## gadolinium vanadate (I4_1/amd)
r2SCAN+rVV10 results
bulk modulus: 139 GPa
experimental value: bulk modulus = 114.6 GPa (powder, ultrasonic measurements)

## boron oxide (P2_1)
r2SCAN+rVV10 results
bulk modulus: 75 GPa
experimental value: B2O3 (amorphous): bulk modulus = 12.83 GPa (adiabatic, from measured elastic constants, Brillouin scattering)

## Tl2Hg3Se4 (Pbcn)
r2SCAN+rVV10 results
bulk modulus: 28 GPa

## Re2MnNiSi2 (Ama2)
r2SCAN meta-GGA results
bulk modulus: 304 GPa

## EuMo2Si2C (P4/mmm)
r2SCAN meta-GGA results
bulk modulus: 164 GPa

## CrBeB (Pnma), no spin
r2SCAN meta-GGA results
bulk modulus: 252 GPa

## Na3Ag2Te2I (R-3m)
r2SCAN+rVV10 results
bulk modulus: 27 GPa

## KEu2BiO (P4/mmm)
r2SCAN meta-GGA results
bulk modulus: 45 GPa

## ZrTi5Be2N2 (Amm2)
r2SCAN meta-GGA results
bulk modulus: 157 GPa

## TlHgAuTe2 (Pnma)
r2SCAN+rVV10 results
bulk modulus: 33 GPa

## Gd2IrGe (Amm2)
r2SCAN meta-GGA results
bulk modulus: 96 GPa

## NdNbB2S (P3m1)
GGA-PBE results
bulk modulus: 155 GPa